Computed values

r2SCAN+rVV10 run on BiSbSeTe2 (space group P2/m), +1.5% uniaxial strain along [010] finished: energy relative to the unstrained cell = 1.354 meV/atom, uniaxial stress, positive in tension = 0.894 GPa
PET-OMAD-S (machine-learned potential) run on CuHg2GaS4 (space group I-4) finished: shear modulus (Hill average) = 21.91 GPa, Young's modulus (Hill average) = 59.48 GPa, elastic constant C11 = 87.40 GPa, elastic constant C12 = 62.17 GPa, elastic constant C13 = 60.80 GPa, elastic constant C33 = 82.49 GPa
GFN1-xTB (tight binding) run on GaAl2P3 (space group I-4m2), pressure: 0.5 GPa finished: volume = 21.6 Å³/atom
MACE-MPA-0 (machine-learned potential) run on K2PbSe2O8 (space group R-3m) finished: volume = 16.4 Å³/atom
r²SCAN run on In2Al5As4P3 (space group R3m) finished: lattice constant a = 4.036 Å, lattice constant c = 69.41 Å, density = 3.853 g/cm³, mean distance to the nearest neighbour = 2.447 Å, shortest distance from In to its first shell of neighbours = 2.512 Å, longest distance from In to its first shell of neighbours = 2.563 Å
PBEsol run on SiGe4C (space group P3m1), +2.25% uniaxial strain along [1-100] finished: density of states within about 0.2 eV of the Fermi level = 0.091 states/eV per atom, energy relative to the unstrained cell = 3.732 meV/atom, uniaxial stress, positive in tension = 2.835 GPa
PBEsol run on MnP-type NiSi (space group Pnma), -2% uniaxial strain along [001] finished: volume = 11.7 Å³/atom; vs expt.: unstrained NiSi (Pnma): volume = 12.09 Å³/atom (diffraction)
LDA run on NaLi2AuI4 (space group I-42m) finished: hole mass (harmonic mean over directions) = 0.910 m_e
HSE06 run on Mg3CdHg2Te6 (space group C2/m) finished: volume = 36.1 Å³/atom
r2SCAN+D4 run on In2AlBP4 (space group Amm2) finished: calculated band gap = 0.55 eV
Stillinger-Weber (force field) run on Cd5STe4 (space group R3m), uniaxially strained by -1.6% along [1-100] finished: volume = 31.8 Å³/atom
r2SCAN+D4 run on In4AlSb3P2 (space group Cm), (001)-plane biaxial strain: +1% finished: energy relative to the unstrained cell = 1.540 meV/atom, mean in-plane stress, positive in tension = 0.826 GPa
PBEsol run on Ba2SrNa (space group Pmmm) (remark: without LO-TO splitting) finished: top optical phonon = 109 cm-1
PBEsol run on InMnVBr6 (space group P312) finished: lowest optical phonon at the zone centre (negative if imaginary) = 35.61 cm⁻¹
MACE-MPA-0 (machine-learned potential) run on MnRuSn4 (space group I422) finished: volume = 20.1 Å³/atom
PET-MAD-S 1.6 (machine-learned potential) run on BaCaCdP2 (space group Cmc21) finished: shear modulus (Hill average) = 31.60 GPa, Young's modulus (Hill average) = 77.60 GPa, Poisson's ratio (Hill average) = 0.228, longitudinal speed of sound in a polycrystal = 4.510 km/s, transverse speed of sound in a polycrystal = 2.678 km/s, elastic Debye temperature = 296.1 K
LAK run on Ta2WMoP4 (space group Amm2) (remark: doubtful: it includes the strain energy of another functional's geometry) finished: energy of formation = -0.71 eV/atom
BLYP run on Lu (space group P63/mmc), +3% biaxial strain in the (11-20) plane finished: calculated band gap = 0.00 eV; vs expt.: unstrained Lu (P63/mmc): band gap = 0 eV (a metal, no gap)
r²SCAN run on KLiCdS2 (space group P3m1) finished: hole mass (harmonic mean over directions) = 0.761 m_e
PBEsol run on SrNiSnN (space group P4/nmm) finished: shear modulus (Hill average) = 29.83 GPa, Young's modulus (Hill average) = 80.72 GPa, elastic constant C11 = 123.0 GPa, elastic constant C12 = 65.93 GPa, elastic constant C13 = 67.76 GPa, elastic constant C33 = 190.6 GPa
PBEsol run on SrZnSn (space group P63/mmc) (remark: without LO-TO splitting) finished: top optical phonon = 192 cm-1
PBEsol run on W2IrPt (space group I4/mmm) finished: elastic Debye temperature = 410.1 K
LDA run on TaVCSe2 (space group P3m1) finished: volume = 15.2 Å³/atom
LDA run on AgSeF6 (space group Fm-3m) finished: Poisson's ratio (Hill average) = 0.392